Computed values

crystal	space group	method	result	expt.
YRh$_{2}$Sn	No. 139	r2SCAN	mass density 9.52 g/cm^3; energy above the lowest-energy combination of other phases -6 meV/atom; cohesive energy 5.37 eV per atom; electronic density of states at the Fermi level N(E$_{F}$) 0.34 per eV per atom	-
rock-salt CeP	-	r²SCAN+rVV10	volume 26 A^3/atom	volume = 25.63 Å³/atom (diffraction)